First-principles data

compound & space group & case & observed & method & remark & result \\
\hline
Zn$_{5}$MgSSe$_{5}$ & Cm & V$_\text{Se}$[0] defect (site 1 of 5), 36-atom cell & - & r²SCAN & - & computed largest energy gap near the Fermi level 2.182 eV; computed ε(lowest unoccupied) − ε(highest occupied) 2.182 eV \\
chalcopyrite AgGaS2 & I-42d & Bi substituting for Ga, 1 in 8 & undoped AgGaS2 (I-42d): band gap = 2.7 eV (300 K, thermal gap) & mBJ & - & computed largest energy gap near the Fermi level 2.252 eV; computed ε(lowest unoccupied) − ε(highest occupied) 2.252 eV \\
BaPbF6 & R-3m & O substituting for F, 4.17% O & - & PBE0-1/3 & - & computed largest energy gap near the Fermi level 6.085 eV; computed ε(lowest unoccupied) − ε(highest occupied) 6.085 eV; M$_{tot}$ per cell 1 μ_B; highest spin moment of any atom 0.917 μ_B \\
chalcopyrite AlAgS$_{2}$ & - & - & band gap = 3.13 eV (single crystal, room-temperature gap) & HSE06 & - & computed largest energy gap near the Fermi level 3.142 eV; computed ε(lowest unoccupied) − ε(highest occupied) 3.142 eV \\
BiZn$_{2}$SbO$_{6}$ & R-3 & V$_\text{Zn}$[0] defect, 40-atom cell & - & HSE06 & - & computed largest energy gap near the Fermi level 3.184 eV; computed ε(lowest unoccupied) − ε(highest occupied) 0.000 eV \\
ZrSSe & P3m1 & - & ZrSSe (P-3m1): band gap = 1.46 eV (single crystal, n-type, approximate) & GW (G0W0@r2SCAN) & - & computed largest energy gap near the Fermi level 1.036 eV; computed ε(lowest unoccupied) − ε(highest occupied) 1.036 eV \\
Al$_{4}$As$_{3}$Sb & Cm & S$_\text{As}$ defect (site 4 of 4), 16.7% S & - & OFR2 & - & computed largest energy gap near the Fermi level 0.784 eV; computed ε(lowest unoccupied) − ε(highest occupied) 0.000 eV \\
ZnCd$_{5}$S$_{6}$ & R3 & Cl$_\text{S}$ defect (site 4 of 4), 1 in 12 & - & PBEsol & - & computed largest energy gap near the Fermi level 0.995 eV; computed ε(lowest unoccupied) − ε(highest occupied) 0.000 eV \\
chalcopyrite CuGaTe2 & I-42d & - & band gap = 1.24 eV (chalcopyrite) & HSE06 & - & computed largest energy gap near the Fermi level 1.308 eV; computed ε(lowest unoccupied) − ε(highest occupied) 1.308 eV \\
HgAgPS$_{4}$ & Pc & - & band gap = 2.63 eV (optical band gap) & TASK & - & computed largest energy gap near the Fermi level 2.406 eV; computed ε(lowest unoccupied) − ε(highest occupied) 2.406 eV \\
RbLaTl2Br6 & R3 & - & - & r2SCAN+rVV10 & doubtful: it relaxed to a cell whose proportions differ from the given one's by over 8% & computed largest energy gap near the Fermi level 3.869 eV; computed ε(lowest unoccupied) − ε(highest occupied) 3.869 eV \\
A-type Y2O3 & P-3m1 & Mo substituting for Y, 1 in 12 & undoped Y2O3 (Ia-3): band gap = 5.6 eV (approximate) & RS-DDH & - & computed largest energy gap near the Fermi level 4.144 eV; computed ε(lowest unoccupied) − ε(highest occupied) 4.144 eV; M$_{tot}$ per cell 3 μ_B; highest spin moment of any atom 2.464 μ_B \\
Bi$_{2}$Si$_{3}$O$_{9}$ & P6$_{3}$/m & Re$_\text{Si}$ defect, 1 in 6 & - & r2SCAN+rVV10 & - & computed largest energy gap near the Fermi level 2.146 eV; computed ε(lowest unoccupied) − ε(highest occupied) 0.922 eV \\
ZnMg$_{3}$Se$_{4}$ & P-43m & - & - & r²SCAN & - & computed largest energy gap near the Fermi level 2.803 eV; computed ε(lowest unoccupied) − ε(highest occupied) 2.803 eV \\
CdMg$_{2}$Se$_{2}$Te & Cm & Zn$_\text{Cd}$ defect, 1 in 6 & - & HSE06 & - & computed largest energy gap near the Fermi level 2.816 eV; computed ε(lowest unoccupied) − ε(highest occupied) 2.816 eV \\
Al$_{4}$Ga$_{3}$InP$_{8}$ & R3m & Pb$_\text{Al}$ defect (site 2 of 4), 1 in 12 & - & B3LYP & doubtful: the k-mesh, or the interpolation on it, may be too coarse & computed largest energy gap near the Fermi level 0.713 eV; M$_{tot}$ per cell 1 μ_B; highest spin moment of any atom 0.116 μ_B \\
Cd$_{3}$Se$_{2}$Te & Fdd2 & V$_\text{Cd}$[0] defect (site 3 of 3), 24-atom cell & - & LDA & - & computed largest energy gap near the Fermi level 0.528 eV; computed ε(lowest unoccupied) − ε(highest occupied) 0.000 eV \\
Ga$_{5}$In$_{2}$P$_{2}$As$_{5}$ & Imm2 & P$_\text{In}$[0] defect (next to 4 As), 28-atom cell & - & r²SCAN & - & computed largest energy gap near the Fermi level 0.409 eV; computed ε(lowest unoccupied) − ε(highest occupied) 0.409 eV \\
zinc blende MgTe & - & Sn$_\text{Te}$ defect, 1 in 27 & undoped MgTe (F-43m): band gap = 3.6 eV & HSE06 & doubtful: the run may have ended in a false, metastable or unconverged electronic or spin state & computed largest energy gap near the Fermi level 0.989 eV \\
wolframite-type WMgO$_{4}$ & P2/c & - & band gap = 4.06 eV (wolframite, monoclinic) & HSEsol & - & computed largest energy gap near the Fermi level 4.909 eV; computed ε(lowest unoccupied) − ε(highest occupied) 4.909 eV \\
Cu2ZnSnSSe3 & P1 & Pb substituting for Sn, 1 in 4 & Cu2ZnSn(S0.25Se0.75)4 (alloy, kesterite, I-4): optical gap = 1.1 eV (film, solar cell absorber, S/(S+Se) ratio by EDS, external quantum efficiency) & HSE12 & doubtful & computed largest energy gap near the Fermi level 0.689 eV \\
Ga$_{11}$GeSe$_{6}$S$_{6}$ & P3 & middle pair & - & r2SCAN+D3(BJ) & - & computed largest energy gap near the Fermi level 1.230 eV; computed ε(lowest unoccupied) − ε(highest occupied) 1.230 eV \\
BaLaNO & Pmc21 & - & - & GW (G0W0@HSE06) & doubtful: the step to a band edge, which was taken from another method's bands, may not hold here & computed largest energy gap near the Fermi level 1.937 eV; computed ε(lowest unoccupied) − ε(highest occupied) 1.937 eV \\
HgCd$_{6}$Se$_{7}$ & R3m & - & - & r²SCAN & - & computed largest energy gap near the Fermi level 0.561 eV; computed ε(lowest unoccupied) − ε(highest occupied) 0.561 eV \\